DFT results

MnFe₃Ni₄ (space group I4/mmm); MACE-MPA-0 (machine-learned potential); cell volume per atom 11 A^3/atom
Pb2ZrTiO6 (space group I4mm); DFT (PBEsol); cell volume per atom 13 A^3/atom
Ti2CSi (space group Pmm2), +0.8% biaxial strain in the (001) plane; MACE-MPA-0 (machine-learned potential); cell volume per atom 13 A^3/atom
rutile iridium dioxide; SevenNet-0 (machine-learned potential); cell volume per atom 11 A^3/atom [experiment: volume = 10.68 Å³/atom (diffraction)]
Ti₃C₂Cr (space group P6₃/mmc); DFT (PBEsol); cell volume per atom 12 A^3/atom
B4PAsSb2 (space group Cm); PET-OMAD-S (machine-learned potential); cell volume per atom 15 A^3/atom
Li2PbO2 (space group C2/c); MACE-MPA-0 (machine-learned potential); cell volume per atom 15 A^3/atom
PtNiCu₂Al₄ (space group Pmmm), (001) in-plane biaxial strain of -2%; DFT (r2SCAN); cell volume per atom 13 A^3/atom
WPb₂ (space group P6₂22); AM05 (remark: doubtful); cell volume per atom 21 A^3/atom
YScAlN₃ (space group C2/m); DFT (PBE); cell volume per atom 12 A^3/atom
GeBi2S2Te2 (space group I-4m2), at 6 GPa; DFT (PBEsol); cell volume per atom 26 A^3/atom
Nb₃Mn₈Al (space group P3m1); DFT (PBE); cell volume per atom 13 A^3/atom
Ti₅SiN₈ (space group F-43m), (001) in-plane biaxial strain of +2%; GFN1-xTB (tight binding); cell volume per atom 9 A^3/atom
Pt₃In₅Al (space group P3m1), -1% uniaxial strain parallel to [0001]; MACE-MPA-0 (machine-learned potential); cell volume per atom 22 A^3/atom
Hg₅S₃SeTe (space group Imm2); PET-OMat-S+D3(BJ) (machine-learned potential); cell volume per atom 28 A^3/atom
RbLiTa₂O₆ (space group Amm2), (001) in-plane biaxial strain of -1%; revPBE; cell volume per atom 13 A^3/atom
ZrTiSiGe (space group Pmmm), +3% uniaxial strain parallel to [001]; DFT (r2SCAN); cell volume per atom 17 A^3/atom
lanthanum yttriate (space group P-3m1), (10-10) in-plane biaxial strain of -0.5%; DFT (r2SCAN); cell volume per atom 15 A^3/atom
BaCd₂CSe (space group P3m1), (0001) in-plane biaxial strain of -1%; DFT (PBE); cell volume per atom 24 A^3/atom
rock-salt RbBr (space group Fm-3m); PET-OMat-S+D3(BJ) (machine-learned potential); cell volume per atom 41 A^3/atom [experiment: volume = 40.65 Å³/atom (diffraction)]
silicon dioxide (space group I4₁/amd); PET-OMat-S+D3(BJ) (machine-learned potential); cell volume per atom 9 A^3/atom [experiment: SiO2 (P3221): volume = 12.58 Å³/atom (298 K, diffraction)]
B4 magnesium sulphide; DFT (r2SCAN); cell volume per atom 23 A^3/atom [experiment: MgS (Fm-3m): volume = 17.61 Å³/atom (diffraction)]
PbCdTe2 (space group R-3m), +0.5% biaxial strain in the (11-20) plane; PET-OMAD-S (machine-learned potential); cell volume per atom 30 A^3/atom
PbCaZr₂O₆ (space group P4/mmm); DFT (PBE); cell volume per atom 14 A^3/atom
CdZn₃SO₃ (space group Pm), (001) in-plane biaxial strain of +1.5%; DFT (r2SCAN); cell volume per atom 15 A^3/atom
NbZrO₄ (space group P-4m2); DFT (PBE); cell volume per atom 11 A^3/atom
Ge₂CoZnS₄ (space group P4/mmm); DFT (PBEsol); cell volume per atom 22 A^3/atom
SnReS₂Se₂ (space group P3m1); rev-vdW-DF2; cell volume per atom 22 A^3/atom
TiWN (space group P3m1), +3% uniaxial strain parallel to [0001]; PET-OMAD-S (machine-learned potential); cell volume per atom 12 A^3/atom
Ta₆RuCo₆Ga₁₆ (space group Fm-3m); DFT (PBE); cell volume per atom 14 A^3/atom
KScSn₂O₆ (space group Amm2), at 8 gigapascals; DFT (PBEsol); cell volume per atom 13 A^3/atom
dimercury dichloride (space group I4/mmm), (100) in-plane biaxial strain of -2%; r2SCAN+D3(BJ); cell volume per atom 27 A^3/atom [experiment: unstrained HgCl (I4/mmm): volume = 27.35 Å³/atom (diffraction)]